DFT results

formula & space group & case & theory & remark & result & lab value \\
\hline
ZrTa2NiSi4 & Pm & - & SevenNet-0 (machine-learned potential) & - & bulk modulus 145 GPa & - \\
In2BrCl & Pmmn & 4 + 4 superlattice & DFT-LDA & - & calculated band gap 0.9 eV & - \\
Ir$_{2}$LaAsSi & I4mm & - & HSE06 hybrid DFT & - & density of states within about 0.4 eV of the Fermi level 0.284 states/eV per atom & - \\
YSeF & C2/m & - & DFT (PBEsol) & - & volume 21 Å³/atom & YSeF (Pnma): volume 21.28 Å³/atom (diffraction) \\
PbLiNaGeCl$_{6}$ & R3 & - & PET-OMat-S (machine-learned potential) & - & energy of formation -1.5 eV/atom & - \\
cubic perovskite NbSrO$_{3}$ & - & - & MACE-MPA-0 (machine-learned potential) & - & energy of formation -2.9 eV/atom & - \\
FeB-type TiB & - & - & r2SCAN meta-GGA & - & lattice constant a 6.111 Å; lattice constant b 3.049 Å; lattice constant c 4.562 Å; density 4.584 g/cm³; mean distance to the nearest neighbour 2.081 Å; mean distance from Ti to its 7 nearest neighbours 2.385 Å & a = 6.14, b = 3.06, c = 4.57 Å (polycrystal, Debye-Scherrer X-ray powder diffraction, on the paper's own axes), density 4.57 g/cm³ \\
Cs3RbK2BiAs & P3m1 & 2 + 2 superlattice & DFT (PBEsol) & - & calculated band gap 0.0 eV & - \\
Al$_{4}$NiAg$_{2}$Co & Pmmm & - & DFT (PBEsol) & - & density 6.693 g/cm³; mean distance to the nearest neighbour 2.543 Å; lattice constant a 2.872 Å; lattice constant b 5.761 Å; lattice constant c 6.617 Å; mean distance from Ag to its 14 nearest neighbours 2.891 Å & - \\
ordered KSn$_{0.5}$Ge$_{0.5}$As$_{0.5}$Sb$_{0.25}$P$_{0.25}$ & Pm & 2 + 2 superlattice & r2SCAN meta-GGA & - & volume 30 Å³/atom & - \\
ZnAuMg$_{2}$Ba & I4mm & - & SevenNet-0 (machine-learned potential) & doubtful: it relaxed to a cell whose proportions differ from the given one's by over 8% & shear modulus (Hill average) 9.55 GPa; Young's modulus (Hill average) 26.20 GPa; elastic constant C11 50.96 GPa; elastic constant C12 22.32 GPa; elastic constant C13 31.43 GPa; elastic constant C33 35.26 GPa & - \\
Ga2AlInSe2S2 & P3m1 & 1 + 1 superlattice & r2SCAN+D3(BJ) & - & volume 24 Å³/atom & - \\
NiCoW$_{2}$ & I4/mmm & - & SevenNet-l3i5 (machine-learned potential) & - & volume 13 Å³/atom & - \\
MnRuAs2P2 & P2 & 2 + 2 superlattice & PET-OMat-S (machine-learned potential) & - & shear modulus (Hill average) 91.72 GPa; Young's modulus (Hill average) 229.8 GPa; Poisson's ratio (Hill average) 0.253; longitudinal speed of sound in a polycrystal 6.442 km/s; transverse speed of sound in a polycrystal 3.706 km/s; elastic Debye temperature 494.2 K & - \\
PtIrCo$_{4}$Ti$_{2}$ & P4/mmm & 1 + 1 superlattice & PET-OMat-S (machine-learned potential) & - & energy of formation -0.5 eV/atom & - \\
Ru$_{3}$WTi$_{4}$ & P4/mmm & - & r2SCAN meta-GGA & - & density of states within about 0.4 eV of the Fermi level 0.506 states/eV per atom & - \\